DFT results

Q: What does PET-MAD-S 1.6+D3(BJ) (machine-learned potential) give for Hg4SeSPo2 (I-4)?
A: The incompressibility is 45 GPa.

Q: What does GAM give for Ca4N2ClI (R-3m)?
A: The direction-averaged hole mass mh (harmonic mean) is 0.768 mₑ, the Hill-averaged shear modulus GH is 31.54 GPa, the Young's modulus E in the Hill approximation is 78.38 GPa, the C11 is 108.8 GPa and the C12 is 34.93 GPa.

Task: estimate the PBEsol result for Cs3PS4 (I-43m).
Answer: lowest zone-center optical phonon frequency (negative if imaginary) 34.05 cm⁻¹, ⟨ε∞⟩ 3.624, polarization-averaged long-wavelength refractive index 1.904 and ne − no 0.000

Q: What does SevenNet-l3i5 (machine-learned potential) give for WC-type NbN (+3% shear strain between [11-20] and [1-100]) (remark: without LO-TO splitting)?
A: The highest phonon wavenumber at q = 0 (without LO–TO splitting) is 541 cm⁻¹.

Q: What does HSEsol give for Hf2Mn3Ir (R-3m) (-1% biaxial strain in the (11-20) plane) (remark: not the ground state)?
A: The cell volume per atom is 16 Å³ per atom.

Q: What does optB88-vdW give for TiWAl (I4mm)?
A: The lowest zone-center optical phonon frequency (negative if imaginary) is 191.6 cm⁻¹.

Task: estimate the DD-RSH-CAM result for ordered Al0.75Ga0.25N (P63mc).
Answer: calculated bandgap 5.8 eV
As measured, Al0.75Ga0.25N (alloy, wurtzite, P63mc) has a band gap of 5.25 eV (film, 300 K, deep-UV photoluminescence).

Q: What does MS2 give for L12 NbCo3 (Pm-3m)?
A: The cell volume per atom is 12 Å³ per atom.

Q: What does HSE06 give for Mg3BeO4 (Cm)?
A: The calculated bandgap is 5.5 eV.

Task: estimate the PBEsol result for TiRuAuPt (Pmmm).
Answer: electron-phonon resistivity at 300 K 23 μΩ-cm

Task: estimate the LDA result for ε-InSe (P-6m2) (+1.12% shear strain between [1-100] and [0001]).
Answer: E(ε) − E(0) 0.124 meV atom⁻¹ and shearing stress (τ) 0.130 GPa

Task: estimate the PBEsol result for Tl2BiOF5 (I4mm) (on the lattice of Cs2BiOF5).
Answer: lowest zone-center optical phonon frequency (negative if imaginary) -54.09 cm⁻¹

Task: estimate the PET-OMAD-S (machine-learned potential) result for Rb4HgP2 (R-3m).
Answer: incompressibility 16 GPa

Task: estimate the PBEsol on HSE06 bands + SOC result for CaS (P63/mmc) (-0.5% uniaxial strain along [11-20]).
Answer: one-third of the trace of the electron mobility tensor at 300 K 52.17 cm²/(V s), electron mobility along the stress direction at 300 K 53.30 cm²/(V s) and mean transverse electron mobility (⊥ to the loading axis, 300 K) 51.60 cm²/(V s)

Task: estimate the r²SCAN result for Zn3In (I4/mmm).
Answer: lowest zone-center optical phonon frequency (negative if imaginary) 30.46 cm⁻¹

Task: estimate the r2SCAN+D3(BJ) result for Hf2ZrS2Se4 (C2/m) (-2% biaxial strain in the (001) plane).
Answer: E(ε) − E(0) 5.116 meV atom⁻¹ and mean in-plane stress σ∥ (positive = tensile) -1.751 GPa

Q: What does PET-OMat-S (machine-learned potential) give for ZrTi4VN6 (R3)?
A: The incompressibility is 250 GPa.

Task: estimate the r2SCAN+rVV10 result for Al2S2ClBr (Cm).
Answer: calculated bandgap 3.8 eV

Task: estimate the r²SCAN result for ScPd2Si2 (I4/mmm).
Answer: cell volume per atom 16 Å³ per atom

Task: estimate the HSE06 result for Ir2PdGa3 (P4/mmm).
Answer: C33 247.5 GPa, C44 63.07 GPa, ν_VRH 0.345, isotropic aggregate VP 4.684 km s⁻¹, S-wave velocity of the polycrystalline material 2.279 km s⁻¹ and elastic Debye temperature θD 315.6 K

Q: What does MACE-MPA-0 (machine-learned potential) give for rhombohedral BiFeO3 (-1.5% uniaxial strain along [0001], other dimensions held)?
A: The lowest zone-center optical phonon frequency (negative if imaginary) is 84.18 cm⁻¹.

Task: estimate the r2SCAN+D3(BJ)-ATM result for La2O3 (Pnma) (remark: without LO-TO splitting).
Answer: highest phonon wavenumber at q = 0 (without LO–TO splitting) 536 cm⁻¹
As measured, La2O3 (P-3m1) has a highest zone-centre phonon of 408 cm⁻¹ (single crystal, Raman spectroscopy).

Q: What does PBEsol give for LaMo2Si2N (I4/mmm)?
A: The average DOS within approximately ±0.2 eV of the Fermi level is 0.426 states/eV per atom, the ħω_p (directional average) is 2.962 eV, the bare in-plane plasma frequency ωp,ab is 3.478 eV, the ħω_p,c is 1.455 eV, the direction-averaged ρλ is 23.30 10⁻¹⁶ Ω m² and the resistivity–mean free path product in the basal plane is 17.10 10⁻¹⁶ Ω m².

Q: What does MS-PBEl give for CrCoPd2 (P4/mmm)?
A: The average DOS within approximately ±0.2 eV of the Fermi level is 0.875 states/eV per atom, the mean Fermi velocity ⟨vF⟩ is 3.684 10⁵ m/s, the spin polarization P close to the Fermi level is 21.51 % and the maximum site-projected spin moment is 3.141 μB.

Q: What does DD-r2SCANH+SOC give for TlLiCa3O4 (Cm)?
A: The calculated bandgap is 4.0 eV.

Task: estimate the HSEsol result for CsLiMnTe2 (I-4m2) (+1.6% biaxial strain in the (001) plane) (remark: not the ground state).
Answer: total magnetic moment per atom 1.0 Bohr magnetons per atom

Task: estimate the PET-OMAD-S (machine-learned potential) result for ordered Cd0.2Zn0.8Te (Imm2).
Answer: incompressibility 46 GPa

Q: What does r²SCAN give for Ga3Al2Bi3Sb2 (C2)?
A: The cell volume per atom is 31 Å³ per atom.

Task: estimate the r²SCAN result for InGa3Al2P6 (Pmm2).
Answer: direction-averaged hole mass mh (harmonic mean) 0.388 mₑ

Q: What does r²SCAN give for Zr3IrCoNiAl3 (P-6)?
A: The cell parameter a is 6.994 Å, the cell parameter along the c axis is 3.447 Å, the calculated density is 7.558 g cm⁻³ and the mean nearest-neighbour distance is 2.573 Å.

Q: What does r²SCAN give for Mg2Rh (P-3m1)?
A: The cell volume per atom is 16 Å³ per atom.

Q: What does r²SCAN give for VWTaRu (F-43m)?
A: The incompressibility is 260 GPa.